C16H8S3 (P212121): theory against experiment

Volume: calculated: SevenNet-l3i5+D3(BJ) (machine-learned potential) 10.57 Å³/atom; r2SCAN+rVV10 10.99 Å³/atom; r2SCAN+D3(BJ) 11.06 Å³/atom; LDA 10.27 Å³/atom | measured: 11.37 Å³/atom (173 K, diffraction)